Simulation summary

Sc2GaN3 (I4/mmm) | GW (G0W0@PBE) | calculated min. direct gap: 1.561 eV
LiYCo6O8 (R3, no. 146) | PBE+U | formation energy: -1.61 eV per atom
Sn3SiGe4 (Amm2, no. 38), +0.8% uniaxial strain along [001] | DFT-PBE | lattice parameter a: 4.277 Å | lattice parameter b: 8.564 Å | c-axis lattice parameter: 12.29 Å | density ρ: 4.978 g/cm^3 | average nearest-neighbour interatomic distance: 2.569 Å | minimum distance from Sn to its nearest neighbors: 2.635 Å
Li2CdSnS4 (Pmn21, no. 31), +3% biaxial strain in the (010) plane | DFT-PBE | calculated min. direct gap: 1.703 eV [experiment: unstrained Li2CdSnS4 (Pmn21): band gap 3.26 eV (powder, diffuse reflectance)]
PtInAl (F-43m, no. 216) | DFT (LDA) | density of states within about 0.2 eV of the Fermi energy: 0.374 states/eV per atom | mean Fermi velocity ⟨v_F⟩: 11.03 10⁵ m/s | G_Hill: 29.87 GPa | Young's modulus (Voigt–Reuss–Hill average): 83.30 GPa | elastic constant C11: 172.4 GPa | elastic constant C12: 111.3 GPa
InGaAlN3 (Cm, no. 8) | PBE0@PBE | calculated min. direct gap: 3.086 eV
Ba2YTaO6 (Fm-3m, no. 225) | DFT-PBEsol | calculated min. direct gap: 3.413 eV [experiment: band gap 4.6 eV (powder, diffuse reflectance)]
Ca3Ni7Si4 (Pnnm, no. 58) | DFT-PBE | average volume per atom: 15.0 A^3/atom
W2CrO9 (Cmmm, no. 65) | SevenNet-0 (machine-learned potential) | G_Hill: 70.76 GPa | Young's modulus (Voigt–Reuss–Hill average): 177.2 GPa
InGaNSb (R3m, no. 160), +2.4% biaxial strain in the (0001) plane | DFT-PBEsol | strain perpendicular to the (0001) plane: -1.544 %
Zr2SnTiO8 (I-42m, no. 121) | DFT-PBE | orientationally averaged effective hole mass (harmonic average): 2.097 m_e
Co3Ni2Si10 (C2/m, no. 12), -1.2% biaxial strain in the (001) plane | MACE-MPA-0 (machine-learned potential) | average volume per atom: 13.0 A^3/atom
W2CoAl5 (P4/mmm, no. 123), +1.5% uniaxial strain along [100], other dimensions held | DFT-PBEsol | density of states within about 0.2 eV of the Fermi energy: 0.438 states/eV per atom | spin polarization around the Fermi energy: -54.35 % | max. atomic spin moment m_s: 1.278 μB | E_strain: 2.411 meV/atom | uniaxial tensile stress (negative in compression): 3.645 GPa
GeSi7 (Pm, no. 6), +1.5% shear strain between [010] and [100] | PET-OMat-S (machine-learned potential) | E_strain: 0.731 meV/atom | σ_shear: 0.757 GPa
Mg2Sb (Fm-3m, no. 225), on the lattice of Mg2Pb | DFT-PBEsol | calculated band gap: 0.00 eV
beta-WB (Cmcm) | DFT-PBE | density of states within about 0.2 eV of the Fermi energy: 0.399 states/eV per atom | mean Fermi velocity ⟨v_F⟩: 6.666 10⁵ m/s